crystal & symmetry & system & functional & remark & result & measured \\
\hline
In2S3 & Cc & -3% uniaxial strain along [010] & MACE-MPA-0 (machine-learned potential) & - & atomic volume 27.1 Å³/atom & unstrained In2S3 (R-3c): volume 21.83 Å³/atom (diffraction) \\
CsRb3P2Cl10 & Pmm2, #25 & - & DFT-LDA & - & atomic volume 27.8 Å³/atom & - \\
Ge4Sb2S7 & R-3m, #166 & uniaxial strain ε = -2% along [1-100] & rev-vdW-DF2 & doubtful & average electron effective mass 0.22 m_0 & - \\
ZnRhCl6 & R-3, #148 & - & SevenNet-l3i5 (machine-learned potential) & - & shear modulus (VRH average) 14.21 GPa; E_VRH 37.07 GPa; stiffness matrix element C11 49.12 GPa; stiffness matrix element C12 20.20 GPa; stiffness matrix element C13 21.01 GPa; stiffness matrix element C33 63.08 GPa & - \\
SnGe3C2 & P3m1 & - & LDA (VWN) & - & electronic density of states near the Fermi level (within about 0.2 eV) 0.124 states/eV per atom & - \\
Ni2CoCuIn2 & P3m1, #156 & biaxially strained by +3% in the (0001) plane & DFT-LDA & - & electronic density of states near the Fermi level (within about 0.2 eV) 0.710 states/eV per atom; spin polarisation in the vicinity of the Fermi level -4.85 %; largest local magnetic moment (spin contribution) 0.459 μB & - \\
WSn2 & Fddd, #70 & - & GGA-PBEsol & - & Debye temperature derived from elastic moduli 321.0 K & - \\
NiLi2Mn2O6 & R3, #146 & - & PET-OMat-S+D3(BJ) (machine-learned potential) & without LO-TO splitting & highest phonon wavenumber at q = 0 (without LO–TO splitting) 603 cm-1 & - \\
Tl2WBr6 & Fm-3m & -3% biaxial strain in the (111) plane & DFT-LDA & - & electronic density of states near the Fermi level (within about 0.2 eV) 1.008 states/eV per atom & - \\
Ta5TiSi8 & Amm2 & - & PET-OMAD-S (machine-learned potential) & - & ΔEf -0.44 eV/atom & - \\
Fe3CoSi4 & R3, #146 & - & r²SCAN & doubtful & compression modulus 222 GPa & - \\
SrHfSe3 & Amm2, #38 & - & r²SCAN & - & median of the optical transition energies 3.599 eV & - \\
NbSnPtS6 & P3m1, #156 & pressure: 1 GPa & r2SCAN+rVV10 & - & electronic density of states near the Fermi level (within about 0.2 eV) 0.256 states/eV per atom & - \\
HgB2GeO6 & R-3, #148 & biaxially strained by -1.5% in the (11-20) plane & DFT-LDA & - & calculated minimum direct energy gap 2.460 eV & - \\
Ba4SiGe3 & Cm, #8 & uniaxial strain ε = +0.8% along [010] & HSE & - & electronic density of states near the Fermi level (within about 0.2 eV) 0.210 states/eV per atom; strain energy 0.385 meV atom⁻¹; longitudinal stress in uniaxial tension (+) or compression (−) 0.473 GPa & - \\
C4Te6 & P2_1/c, #14 & - & rVV10 & - & calculated band gap Eg 0.41 eV & - \\